DFT results

When TlScS2 (P63/mmc) is measured, the band gap is 1.51 eV (optical). Calculations on the thallium scandium sulfide TlScS2 (R-3m, rhombohedral) with HSE06 yield a calculated band gap of 1.28 eV.
With r²SCAN+rVV10, we obtain for Y2HS2 (P4/nmm, tetragonal) a magnetic moment of 0.00 μB/atom.
With r²SCAN+rVV10, we obtain for ordered SrZnSb0.5As1.5 (Imm2, orthorhombic) a volume of 23.8 Å³/atom.
Calculations on K3Sb (P63/mmc) (temperature: 600) with self-consistent phonons (a learned potential corrected by r²SCAN+rVV10, on DFT's structure as the potential relaxed it when warm) yield a temperature from which it is stable by SCPH in a potential corrected to r2SCAN of 0.0 K and an anharmonicity σ, without zero-point motion, at 600 K by SCPH in a potential corrected to r2SCAN of 0.43.
Calculations on LiSbN2 (Pmc21) with r²SCAN+rVV10 yield a volume of 12.8 Å³/atom.
Calculations on TlAcSnCl6 (P3) with r²SCAN+rVV10 yield a formation energy of -2.00 eV/atom.
Calculations on the cesium palladium thallium arsenide CsPdTlAs2 (Cmcm, orthorhombic) (gap: HSE06, wavelength: 589, thickness: 500) with r²SCAN+rVV10 yield a calculated Kane energy of the transition across the least direct gap of 1.20 eV.
Calculations on YCuS2 (Pnma) with r²SCAN yield a calculated Kane energy of the transition across the least direct gap of 0.00 eV.
With r²SCAN, we obtain for AgSbS2 (Cmc21) an electronic permittivity by r2SCAN of 10.40.
Calculations on the cesium niobium molybdenum oxide CsNbMoO6 (Cc, monoclinic) with r²SCAN, of the electrons alone, at long wavelengths yield a refractive index of 2.151 and a birefringence of 0.102.
With r²SCAN+rVV10, we obtain for Tl2NiSiSe4 (I4/mcm) a density of 6.73 g/cm³, an energy above competing phases of 40 meV/atom and a cohesive energy of 3.62 eV/atom.
With r²SCAN, of the electrons alone, at long wavelengths, we obtain for Cs2PbO3 (Cmcm) a refractive index of 1.922 and a birefringence of 0.162.
With r²SCAN, we obtain for Na2CuTaO4 (P2/c) a magnetic moment of 0.00 μB/atom.
With HSE06, we obtain for NbSe2Cl2 (P-1, triclinic) a calculated least direct gap of 1.93 eV.
With r²SCAN, we obtain for the potassium strontium palladium hydride KSrPd2H4 (P4/mmm, tetragonal) a magnetic moment of 0.00 μB/atom.
Calculations on hexagonal antiperovskite Ba3SbN with r²SCAN+rVV10 yield a calculated least direct gap of 1.05 eV.
Calculations on the sodium strontium manganese hydride NaSr2MnH6 (Fm-3m, cubic) with the Bethe-Salpeter equation (on r²SCAN's bands) yield a binding energy of the lowest singlet exciton by the Bethe-Salpeter equation of 0.965 eV and a height of the lowest singlet exciton above the lowest triplet of 380.1 meV.
In experiments on NaCl (Fm-3m), the electronic permittivity is 2.25 (cubic). Calculations on rock-salt NaCl (Fm-3m) with r²SCAN yield an electronic permittivity of 2.43.
With PBEsol, we obtain for intermetallic BaAl3Sn (I4mm, tetragonal) a formation energy of -0.29 eV/atom.
With r²SCAN+rVV10, we obtain for the rubidium silver niobium selenide Rb2AgNbSe4 (Fddd, orthorhombic) a magnetic moment of 0.00 μB/atom.
With r²SCAN+rVV10 with independent particles and HSE06's gap, we obtain for Pb3(CN2)S2 (C2/m, monoclinic) (gap: HSE06, wavelength: 589, thickness: 500) a spread of the onset of absorption between polarisations of 0.22 eV, an absorption coefficient at 589 nm of 0.00 per μm, a limiting solar efficiency of a film 500 nm thick of 12.9 % and an electronic permittivity by independent particles of 8.47.
Calculations on Ni2P3S (Pm) with r²SCAN yield a formation energy of -0.41 eV/atom.
Measurements on NiF2 (P42/mnm) find a bulk modulus of 120.7 GPa (adiabatic). With r²SCAN+U, Reuss's bound at 300 K, we obtain for rutile-type NiF2 a Reuss bulk modulus at 300 K by r2SCAN+U of 118.8 GPa.
Calculations on the calcium aluminum arsenide Ca3Al2As4 (C2/c, monoclinic) with r²SCAN yield a magnetic moment of 0.00 μB/atom.
With PET-OMat, harmonic (on a structure that the potential relaxed and DFT didn't), we obtain for the nickel hydride NiH (R-3m, rhombohedral) (element: H) a lowest optical phonon at Γ (negative if imaginary) by a learned potential of 56 cm⁻¹, a highest phonon at Γ without the LO shift by a learned potential of 1648 cm⁻¹, a lowest phonon among the waves that double the cell (negative if imaginary) by a learned potential of 28 cm⁻¹, a most imaginary phonon (negative, or 0 if there is none) by a learned potential of 0 cm⁻¹, a top of the phonon spectrum by a learned potential of 1648 cm⁻¹ and a mean phonon frequency by a learned potential of 664 cm⁻¹.
With r²SCAN with spin-orbit coupling, we obtain for the rubidium lithium telluride RbLiTe (P6_3/mmc, hexagonal) a spin splitting at the conduction edge in r2SCAN of 0.000 meV, a spin splitting at the valence edge in r2SCAN of 0.000 meV, a linear coefficient of the conduction edge's spin splitting in r2SCAN of 0.00 eV Å, a linear coefficient of the valence edge's spin splitting in r2SCAN of 0.00 eV Å and a valley splitting of the valence edge in r2SCAN of 0.000 meV.
Calculations on LuBC (Cmcm) with PBEsol with the coupling to phonons yield a Sommerfeld coefficient γ of 1.53 mJ/(mol K²).
With r²SCAN, we obtain for KIrPbH6 (P4/nmm) a volume of 13.1 Å³/atom.
With r²SCAN, we obtain for the potassium vanadium tungsten oxide KVW2O9 (Cmm2, orthorhombic) a density of 5.56 g/cm³, an energy above competing phases of 18 meV/atom and a cohesive energy of 6.01 eV/atom.
With optB86b-vdW, we obtain for YOBr (P4/nmm, tetragonal) a density of 5.14 g/cm³ and an energy above competing phases of -100 meV/atom.
With r²SCAN+rVV10, we obtain for intermetallic Sr2Pt (Fm-3m, cubic) a density of 6.30 g/cm³, a cohesive energy of 4.01 eV/atom and a states at Fermi level of 0.092 per eV per atom.
Calculations on Ho6BiSbO6 (Cm) with r²SCAN (remark: 4f levels left out) yield a calculated band gap of 0.46 eV.